Simulation summary

Compound; Space group; lab value; Theory; Logarithmic volume derivative of the magnetic moment; Hydrostatic bulk modulus [GPa]
monoclinic Ca2Fe2NSi2; C2/m; -; DFT (r2SCAN); 1.54; 86.2
VMoSb4; Cm; -; DFT (r2SCAN); 3.46; 91.7
ZrV2; P63/mmc; ZrV2 (Fd-3m): bulk modulus = 135.1 GPa (resonant ultrasound spectroscopy); DFT (r2SCAN); 3.44; 109
orthorhombic Co3Ni7; Amm2; -; DFT (r2SCAN); 0.48; 219
trigonal Ga2Hf3N2V; P3m1; -; DFT (r2SCAN); 1.93; 164
Cu2Cr3TiS8; R-3m; -; DFT (r2SCAN); 0.57; 96.2
NiRhO4; Cmmm; -; r2SCAN+U; 1.80; 170
monoclinic Ba2NbO6Sr; C2/m; -; DFT (r2SCAN); 0.28; 101
monoclinic CLa6Pd2; P21/c; -; DFT (r2SCAN); 1.38; 38.1
tetragonal CoHf2Mn; P4/mmm; -; DFT (r2SCAN); 2.99; 158
MgMnCo2C; P4/mmm; -; DFT (r2SCAN); 1.34; 129
V2CrCoIr2Al2; P-4m2; -; DFT (r2SCAN); 2.58; 210